Simulation summary

| Compound | Symmetry | Case | lab value | Theory | Theoretical band gap [eV] |
|---|---|---|---|---|---|
| SnCaO3 | R3m, no. 160 | - | SnCaO3 (orthorhombic perovskite, Pnma): band gap = 4.4 eV | PBE0@PBE | 4.29 |
| Ti3Ir3GeSi2 | P-6 | +2% biaxial strain in the (0001) plane | - | DFT-PBE | 0.00 |
| SnNaP | P63mc, no. 186 | biaxially strained by +1% in the (10-10) plane | unstrained SnNaP (P63mc): optical gap = 0.95 eV (from a Tauc plot for an indirect gap, at an unstated temperature, by diffuse reflectance) | DFT-HSE06 | 1.04 |
| B3 TiC | - | - | - | HSEsol | 1.05 |
| Li8PbO6 | R-3 | +6.75% shear strain between [1-100] and [0001] | - | HSE06@PBE | 3.99 |
| Bi2CuLiS6 | R3, no. 146 | biaxially strained by +2.4% in the (0001) plane | - | revPBE | 0.00 |
| GaNiPdCu | F-43m, no. 216 | - | - | DFT-PBEsol | 0.00 |
| HfZrS4 | P-3m1 | -0.8% uniaxial strain along [1-100] | - | HSE06@PBE | 1.63 |
| ordered In0.625Ga0.375Te | P3m1, no. 156 | - | - | r²SCAN+D3(BJ) | 0.56 |
| Pt2SnS3Se3 | P3m1, no. 156 | +1.5% axial strain along [11-20] at fixed cross-section | - | PBE0@PBE | 1.48 |
| Cd5S2SeTe2 | R3m, no. 160 | - | - | DFT-HSE06 | 0.86 |
| NiAl2 | P-3m1 | - | - | RPBE | 0.00 |
| AsTaF8 | Cmmm | at 1.5 GPa | - | PBE0@PBE | 5.00 |
| cubic ZnSe | - | - | band gap = 2.7 eV (zincblende, 298 K) | DFT-PBE | 1.16 |
| Pt4NiCoRu2 | R-3m, no. 166 | - | - | DFT-PBE | 0.00 |
| Si2N2O | Cmc21 | +2% uniaxial strain along [100] | - | DFT-PBEsol | 4.66 |
| rock-salt SrTe | Fm-3m | - | smallest direct gap = 3.6 eV (optical spectroscopy) | DFT-HSE06 | 2.62 |
| MgKSb | P4/nmm, no. 129 | - | - | r²SCAN0 | 2.95 |
| wurtzite InP | - | - | InP (P63mc): band gap = 1.42 eV (nanostructure, 300 K, photoluminescence) | DFT-PBE | 0.50 |
| TiSi4C5 | I-4m2, no. 119 | - | - | DFT-PBE | 1.00 |
| Cu4Zn4AsP3 | P-43m | -3% biaxial strain in the (001) plane | - | r²SCAN+rVV10 | 0.00 |
| SeO2 | Pmc21 | +2% biaxial strain in the (001) plane, other dimensions held | - | PBE+D3(BJ) | 3.35 |
| Nb2CN | Pmmn | +2% uniaxial strain along [001], other dimensions held | - | DFT-r2SCAN | 0.00 |
| wurtzite MgTe | P63mc | +1.5% biaxial strain in the (10-10) plane | unstrained MgTe (β, wurtzite, P63mc): band gap = 3.49 eV (direct) | DFT-PBEsol | 2.11 |